Computed values

## MgIn$_{2}$, (010) film, about 9 Å thick ({001} on the underlying tetragonal axes)
r2SCAN results
electron work function: 4.03 eV

## indium nitride, (110) film, about 8 Å thick, with Ti for the outermost In
PBE results
magnetic moment per atom: 0.09 μB per atom

## TiTaC2 [R-3m], (11-20) surface, 4.6 Å film
PBEsol results
E$_{surf}$: 4.01 J/m²

## KO$_{3}$Br(11$\bar{2}$0) [R3m, No. 160], 8.9 Å film
r2SCAN results
electron affinity (EA): 2.10 eV

## LuInO$_{3}$(100) [C2/m, No. 12], 11.7 Å film
PBE+D4 results
ionization potential (IP): 6.17 eV

## TiTaNbC$_{3}$ [I4mm, No. 107]
PBEsol results
density of electronic states g(E) within roughly 0.2 eV on either side of the Fermi level: 0.332 states/eV per atom

## SnSiO$_{4}$(110) [I4$_{1}$/amd, No. 141], 11.6 Å film
PBEsol results
electron affinity (EA): 6.23 eV

## Gd2O2Se [P-3m1]
PBEsol results
volume per atom: 17.5 Å^3/atom
measured: volume 17.81 Å³/atom (diffraction)

## copper chromium diselenide(11$\bar{2}$0) [R3m, No. 160], 3.6 Å film
r2SCAN results
magnetic moment per atom: 0.75 μB per atom

## MgSiN2 [R3m]
PET-OMat-S+D3(BJ) (machine-learned potential) results
volume per atom: 10.8 Å^3/atom

## Mg$_{4}$SeTe$_{3}$ [Cm, No. 8], neutral $\mathrm{Cu_{i}}$, 32-atom cell
SCAN results
maximum spin magnetic moment on a single atom: 0.156 μB

## Co$_{2}$Pd [Immm, No. 71]
PBEsol results
density of electronic states g(E) within roughly 0.2 eV on either side of the Fermi level: 1.113 states/eV per atom
⟨v$_{F}$⟩: 2.906 10⁵ m/s
DOS spin polarization near E$_{F}$: -75.13 %
maximum spin magnetic moment on a single atom: 1.744 μB

## Y$_{3}$AlO$_{6}$ [Cmc2$_{1}$, No. 36]
PBEsol results
remark: doubtful
hole effective mass m$_{h}$* harmonically averaged over directions: 1.685 m_0

## BSb, sheet
HSEsol results
electron affinity (EA): 4.21 eV

## tetragonal BaO2 [I4/mmm], (001) surface, 10.4 Å film
HSE06@PBE results
computed E$_{gap}$: 4.12 eV

## YScAlN3 [P1], neutral Sc-on-Y antisite (site 2 of 2), 24-atom cell, from the pure elements
PET-OMat-S (machine-learned potential) results
E$_{form}$: -0.70 eV